Calculated properties

Formula & Symmetry & System & Method & Remark & Result & measured \\
\hline
Mg₂ZnHgSSe₃ & Pm & at 1 GPa & DFT-PBEsol & - & computed minimum direct energy gap 0.876 eV & - \\
ZnGa₂S₄ (zinc gallium sulfide) & P3̄m1 & - & MGGAC & - & computed minimum direct energy gap 1.435 eV & - \\
C₄H₁₀N₄O₂ & P2₁/c & +5.4% shear strain between [010] and [001] & r2SCAN+rVV10 & - & computed minimum direct energy gap 4.742 eV & - \\
SrGaTaO₅ & C2/c & - & mBJ & - & computed minimum direct energy gap 5.114 eV & - \\
Ag₃TlHfS₄ & P4̄3m & - & BEEF-vdW & - & computed minimum direct energy gap 2.586 eV & - \\
KSnH & P2₁/m & - & DFT-r2SCAN & - & computed minimum direct energy gap 0.671 eV & - \\
Rb₄HfS₄ & I4̄2m & - & DFT-r2SCAN & - & computed minimum direct energy gap 2.945 eV & - \\
Ba₂Ca₂PBiS & I4mm & - & HSE03 & - & computed minimum direct energy gap 0.811 eV & - \\
Al₂Si₂O₇ & Fd3̄m & - & HSEsol & - & computed minimum direct energy gap 6.019 eV & - \\
In₃AlGaPAs₄ & C2 & - & DFT-HSE06 & - & computed minimum direct energy gap 1.115 eV & - \\
TiSi₂O₆ & C2 & +1.8% shear strain between [001] and [010] & DFT-HSE06 & - & computed minimum direct energy gap 6.177 eV & - \\
C₃H₃N₇S₃ & P1̄ & - & HSE06+D3(BJ) & - & computed minimum direct energy gap 1.766 eV & - \\
Cs₃BiO₄ & Imm2 & - & BEEF-vdW & - & computed minimum direct energy gap 1.887 eV & - \\
ScSb3Se4Te2 & Cm & -1% uniaxial strain along [010] & GW (G₀W₀@r2SCAN) & - & computed minimum direct energy gap 1.226 eV & - \\
C₄H₁₆Cl₆N₂Pt & Immm & -0.8% uniaxial strain along [100] & rVV10 & - & computed minimum direct energy gap 1.930 eV & - \\
KGaTe₂ & I4̄2d & - & DFT (LDA) & - & computed minimum direct energy gap 1.305 eV & - \\
C10H22MgN4O16P4 & P-1 & at 8 GPa & optB86b-vdW & - & computed minimum direct energy gap 4.223 eV & - \\
Pb₆Cd₄Se₄TeS₅ & Pm & -4.5% uniaxial strain along [100] & LC-ωPBE & doubtful: the step to a band edge, which was taken from another method's bands, may not hold here & computed minimum direct energy gap 4.654 eV & - \\
HfZrO₄ (hafnium zirconate) & Cmmm & +0.75% shear strain between [100] and [001] & TASK & - & computed minimum direct energy gap 5.013 eV & - \\
Ca₂AgBiTe₄ & P2/m & - & DFT-r2SCAN & - & computed minimum direct energy gap 0.800 eV & - \\
PbSn₂Te₃ & P3̄m1 & - & evGW@r2SCAN & - & computed minimum direct energy gap 0.483 eV & - \\
Rb₂CsNbO₄ & I4̄2m & +4.5% shear strain between [001] and [100] & evGW0@r2SCAN & - & computed minimum direct energy gap 5.469 eV & - \\
C₁₅H₁₀O₂ & P1̄ & at 1.5 GPa & non-SCC DFTB+LJ (tight binding) & - & computed minimum direct energy gap 2.416 eV & - \\
Sn₂SeTe & Cm & - & r2SCAN+rVV10 & - & computed minimum direct energy gap 0.872 eV & - \\
CuGaTe₂ (copper gallium ditelluride) & Pm & +1.6% biaxial strain in the (001) plane, other dimensions held & HSE06+D3(BJ) & - & computed minimum direct energy gap 0.904 eV & unstrained CuGaTe2 (chalcopyrite, I-42d): band gap 1.2 eV (300 K) \\
oxide argyrodite Li₆PO₅Br & - & +1.5% biaxial strain in the (001) plane & DFT-HSE06 & - & computed minimum direct energy gap 6.972 eV; ΔE vs. the undeformed cell 1.536 meV per atom; avg. in-plane stress (+ = tension) 1.746 GPa & - \\
Kr (krypton) & P6₃/mmc & - & DFT (LDA) & - & computed minimum direct energy gap 6.836 eV & Kr (solid, Fm-3m): band gap 11.7 eV \\
In5AlP4As2 & P3m1 & - & DFT-HSE06 & - & computed minimum direct energy gap 1.043 eV & - \\
ilmenite-type lithium metaniobate & R3̄ & +5.4% shear strain between [1-100] and [0001] & TASK & - & computed minimum direct energy gap 5.002 eV & unstrained LiNbO3 (R3c): smallest direct gap 4.3 eV (single crystal, 298 K, direct transition) \\
Cu₂CdTiTe₄ & I4̄2m & - & AM05 & - & computed minimum direct energy gap 0.453 eV & - \\
HgCr2O4 & I41/amd & - & HISS & - & computed minimum direct energy gap 4.062 eV; maximum atom-resolved spin moment 2.499 Bohr magnetons & HgCr2O4 (Fd-3m): ordered moment 1.74 μB (for Cr, assuming a single magnetic phase, at a low temperature, by neutron diffraction, on a polycrystal) \\
C₁₈H₄Cl₄As₄S₄ & P1̄ & at 0.5 GPa & RS-DDH & - & computed minimum direct energy gap 2.079 eV & - \\